Crystal & Symmetry & Functional & Remark & Mean atomic volume [Å³ per atom] & lab value \\
\hline
Mg3Y3CuSi2 & P-62m & r2SCAN meta-GGA & - & 21.2 & - \\
AgC2S2O6F6 & P-1 & rVV10 & - & 13.8 & volume = 13.86 Å³/atom (293 K, diffraction) \\
La3Ga2Ge4 & C2/m & r2SCAN meta-GGA & - & 23.8 & - \\
monoclinic Ga$_4$Mg$_2$Ca$_3$ & C2/m & r2SCAN meta-GGA & - & 24.0 & - \\
SnGeS3 & P21/c & rVV10 & - & 25.2 & volume = 24.47 Å³/atom (diffraction) \\
Ir4PbGe3 & Pm & r2SCAN meta-GGA & - & 17.3 & - \\
orthorhombic BiCaLi & Pnma & r2SCAN meta-GGA & - & 26.0 & - \\
cubic Ir$_6$ScYB & F$\bar{4}$3m & DFT (PBEsol) & - & 14.6 & - \\
LiNbO3-type zinc metatitanate & R3c & DFT-LDA & - & 9.9 & - \\
rhombohedral Zn$_3$Au$_3$Ti & R$\bar{3}$ & DFT (PBEsol) & - & 16.4 & - \\
orthorhombic PtIr$_5$ & Cmmm & SevenNet-0 (machine-learned potential) & - & 14.8 & - \\
tetragonal Al$_3$Fe$_4$ & I4/mmm & MEAM (force field) & - & 12.5 & - \\
tetragonal RuCs$_2$O$_2$Cl$_4$ & I4/mmm & DFT (PBEsol) & - & 28.3 & - \\
orthorhombic Ni$_3$W$_2$MoP$_3$ & Amm2 & DFT (PBEsol) & - & 12.0 & - \\
Al2Nb2C3 & C2/m & r2SCAN meta-GGA & - & 11.7 & - \\
orthorhombic Cu$_5$Pt$_3$Co & Fmm2 & EAM (force field) & - & 12.1 & - \\
Pb3Se2Te & C2/m & PET-OMAD-S (machine-learned potential) & - & 30.1 & - \\
hexagonal Ga$_3$Al$_3$Zn$_2$Fe & P$\bar{6}$2m & DFT (PBEsol) & - & 14.9 & - \\
tetragonal Bi$_4$Ca$_3$SrBa$_4$ & I$\bar{4}$2m & HSE06 hybrid DFT & - & 40.7 & - \\
orthorhombic Nb$_8$B$_4$Sn$_2$SeS & Imm2 & r2SCAN meta-GGA & - & 15.6 & - \\
tetragonal Al$_5$NiCoRu$_3$ & P4mm & DFT (PBEsol) & - & 12.6 & - \\
galena (lead monosulfide) & - & HSE06 hybrid DFT & - & 26.6 & volume = 26.15 Å³/atom (diffraction) \\
hexagonal Y$_2$Mg$_6$Ca & P6/mmm & MACE-MPA-0 (machine-learned potential) & - & 27.3 & - \\
tetragonal Cd$_4$BeS$_5$ & I$\bar{4}$ & r2SCAN meta-GGA & - & 22.7 & - \\
tetragonal CuCsF$_3$ & I4/mcm & HSE06 hybrid DFT & - & 17.4 & - \\
monoclinic Mo$_2$Zr$_2$SiGe & P2$_1$/m & r2SCAN meta-GGA & - & 17.2 & - \\
tetragonal RhZrMg$_2$ & P4mm & DFT (PBEsol) & - & 19.1 & - \\
cubic chromium(III) nitride & - & CHGNet 0.3.0 (machine-learned potential) & not the ground state & 9.0 & volume = 8.92 Å³/atom (diffraction) \\
orthorhombic In$_2$PdCa & Cmcm & r2SCAN meta-GGA & - & 22.7 & - \\
Cu4Sb4SeS3Te4 & Pm & rev-vdW-DF2 & - & 24.9 & - \\
cubic Ni$_4$IrTa & F$\bar{4}$3m & DFT (PBEsol) & - & 11.8 & - \\
orthorhombic NiCoTi$_2$Si$_2$ & Pmc2$_1$ & DFT (PBEsol) & - & 12.7 & - \\